1. rhombohedral Ag2Zn3Al (R-3m, no. 166): r²SCAN+D3(BJ) calculated band gap E_g 0.00 eV
2. Cu6InSb (P-6m2): PET-OMat-S (machine-learned potential) G_H 46.67 GPa, E_VRH 120.6 GPa, elastic stiffness constant C11 140.4 GPa, elastic stiffness constant C12 65.28 GPa, elastic stiffness constant C13 72.34 GPa, elastic stiffness constant C33 179.1 GPa
3. YNiMnZn (R3m): r2SCAN total magnetic moment per atom 0.97 μ_B/atom
4. tetragonal RhSn2 (I4/mcm, no. 140), +2% biaxial strain in the (110) plane: PBEsol average volume per atom 19.8 Å³ per atom [measured: unstrained RhSn2 (I4/mcm): volume = 19.37 Å³/atom (diffraction)]
5. tetragonal ordered TiPtGe0.5Si0.5 (P-4m2, no. 115): SevenNet-l3i5 (machine-learned potential) (remark: without LO-TO splitting) top zone-centre optical mode 279 cm-1
6. tetragonal Bi2OS2 (P4/nmm, no. 129), +1.5% biaxial strain in the (110) plane: HSE06+D3 calculated minimum direct band gap 1.249 eV, strain energy E_s 4.392 meV atom⁻¹, average in-plane stress (tensile positive) 2.182 GPa [measured: unstrained Bi2OS2 (tetragonal layered, CeOBiS2 type, P4/nmm): band gap = 0.99 eV (powder, diffuse reflectance)]
7. rhombohedral LaBiSc2O6 (R3, no. 146): HSE06 calculated minimum direct band gap 4.315 eV
8. orthorhombic MgRhZn (Amm2, no. 38): r2SCAN average volume per atom 14.6 Å³ per atom
9. tetragonal PtCu2In (P4/mmm, no. 123): HSE06 (remark: doubtful: it includes the strain energy of another functional's geometry) E_form -0.31 eV/atom
10. monoclinic Rh2CoNi (C2/m, no. 12): PBEsol lowest zone-center optical phonon frequency (negative if imaginary) 135.1 cm-1
11. tetragonal Cs2RuO2Cl4 (I4/mmm, no. 139): evGW@r²SCAN calculated minimum direct band gap 5.231 eV
12. orthorhombic MnGa4 (Pnnm, no. 58): WC (remark: not the ground state) total magnetic moment per atom 0.64 μ_B/atom
13. Cd2Sb2O7 (C2/m): Hartree-Fock (remark: without LO-TO splitting) top zone-centre optical mode 967 cm-1
14. monoclinic Ga4Sn (C2/m, no. 12): OFR2 density of states within about 0.2 eV of the Fermi energy 0.318 states/eV per atom
15. orthorhombic CaAuAs (Amm2, no. 38): r2SCAN average volume per atom 22.7 Å³ per atom
16. hexagonal Ti4C2PS (P-6m2, no. 187): SevenNet-l3i5 (machine-learned potential) elastic stiffness constant C44 131.5 GPa, Poisson's ratio (Voigt–Reuss–Hill average) 0.259, v_L (polycrystal) 8.103 km s⁻¹, polycrystalline transverse sound velocity 4.619 km s⁻¹, Θ_D (elastic) 658.1 K
17. orthorhombic LaInS2 (Pmma, no. 51): HSE06 lowest zone-center optical phonon frequency (negative if imaginary) -89.65 cm-1
18. rhombohedral As2SSe2 (R-3m, no. 166), +3% biaxial strain in the (0001) plane: CHGNet 0.3.0+D3(BJ) (machine-learned potential) lowest zone-center optical phonon frequency (negative if imaginary) -127.1 cm-1
19. tetragonal ordered MgS0.25Se0.75 (I-42m, no. 121): r²SCAN+D3(BJ)-ATM average electronic part of the relative permittivity 4.131, long-wavelength refractive index n_∞ averaged over polarisation directions 2.032, birefringence (n_e − n_o) 0.001
20. tetragonal La2Co2PbSi (P4mm, no. 99): PBEsol (remark: without LO-TO splitting) top zone-centre optical mode 314 cm-1
21. trigonal Na6OPo2 (P-3m1, no. 164): PBEsol hole conductivity effective mass (directional harmonic mean) 0.892 m_e, G_H 14.26 GPa, E_VRH 35.64 GPa, elastic stiffness constant C11 44.78 GPa, elastic stiffness constant C12 15.01 GPa
22. tetragonal AgCd2GaSe4 (I-42m, no. 121): PET-OMAD-S (machine-learned potential) average volume per atom 26.2 Å³ per atom
23. NaLi3Be2S4 (Cm): HISS calculated band gap E_g 5.61 eV
24. tetragonal NbCu2Ag (P4/mmm, no. 123): PBEsol (remark: without LO-TO splitting) top zone-centre optical mode 230 cm-1
25. orthorhombic WRuCoPd (Pmmm, no. 47): HSE06 average volume per atom 13.8 Å³ per atom
26. orthorhombic ordered MgSe0.5S0.5 (Pmc2_1, no. 26): PET-OMat-S (machine-learned potential) isotropic average of the lattice thermal conductivity tensor at room temperature 12.03 W/(m·K), direction-averaged lattice contribution to the thermal conductivity at room temperature with every element isotopically pure 12.65 W/(m·K)
27. rhombohedral YTa3Al8 (R3m, no. 160): optB88-vdW density of states within about 0.4 eV of the Fermi energy 0.485 states/eV per atom
28. tetragonal KLi4CuO2Se (P4/mmm, no. 123): r2SCAN hole conductivity effective mass (directional harmonic mean) 0.655 m_e
29. rhombohedral Cd2Mg4S5Se (R3m, no. 160): r2SCAN average volume per atom 24.1 Å³ per atom
30. tetragonal NbNiGe (P4/nmm, no. 129): TM average volume per atom 14.1 Å³ per atom
31. tetragonal ordered Mg0.5Zn0.5Sr (P4/mmm, no. 123): PBEsol mass density 3.513 g/cc, mean nearest-neighbor separation 3.385 Å, length of lattice vector a 3.923 Å, length of lattice vector c 8.135 Å, mean distance between the strontium site and the 13 closest atoms 3.609 Å
32. tetragonal Sr4MgS5 (I4/mmm, no. 139): PET-MAD-S 1.6 (machine-learned potential) average volume per atom 25.9 Å³ per atom